How well do first-principles methods describe PbO (P4/nmm)?

### Band gap
| source | value | notes |
|---|---|---|
| DFT-r2SCAN | 1.84 eV | calculated |
| PBE0 | 3.22 eV | calculated |
| an optimally tuned hybrid with spin-orbit coupling | 2.43 eV | calculated |
| DFT-PBE | 1.82 eV | calculated |
| GW (G₀W₀@PBEsol) | 1.90 eV | calculated |
| DFT (LDA) | 1.25 eV | calculated |
| mBJ | 2.35 eV | calculated |
| DFT-HSE06 | 2.23 eV | calculated |
| RPBE | 1.34 eV | calculated |
| revPBE+D3 | 1.23 eV | calculated |
| mTASK | 2.80 eV | calculated |
| PBEsol+D3(BJ) | 1.35 eV | calculated |
| DD-r²SCANH with spin-orbit coupling | 2.71 eV | calculated |
| revTPSS | 1.58 eV | calculated |
| measured | 1.9 eV | tetragonal alpha-PbO, optical measurement |

### Direct gap
| source | value | notes |
|---|---|---|
| r²SCAN+D3 | 2.71 eV | calculated |
| HSE06, corrected for spin-orbit coupling | 2.71 eV | calculated |
| PBE0 | 3.50 eV | calculated |
| r²SCANh | 3.07 eV | calculated |
| HSE06+D3 | 3.31 eV | calculated |
| HSEsol | 3.01 eV | calculated |
| r²SCAN+rVV10 | 2.66 eV | calculated |
| DFT (LDA) | 2.03 eV | calculated |
| r²SCAN+U | 2.53 eV | calculated |
| DFT-r2SCAN | 2.53 eV | calculated |
| DFT-HSE06 | 2.97 eV | calculated |
| RPBE | 2.18 eV | calculated |
| DFT-PBEsol | 2.02 eV | calculated |
| DFT-PBE | 1.91 eV | calculated |
| measured | 2.84 eV | smallest direct gap, 300 K, optical absorption |

### Bulk modulus
| source | value | notes |
|---|---|---|
| r²SCAN+rVV10 | 40.76 GPa | calculated |
| DFT-r2SCAN | 24 GPa | calculated |
| DFT (LDA) | 43.3 GPa | calculated |
| rVV10 | 32.24 GPa | calculated |
| rev-vdW-DF2 | 35.6 GPa | calculated |
| measured | 23.1 GPa | powder, high-pressure X-ray diffraction |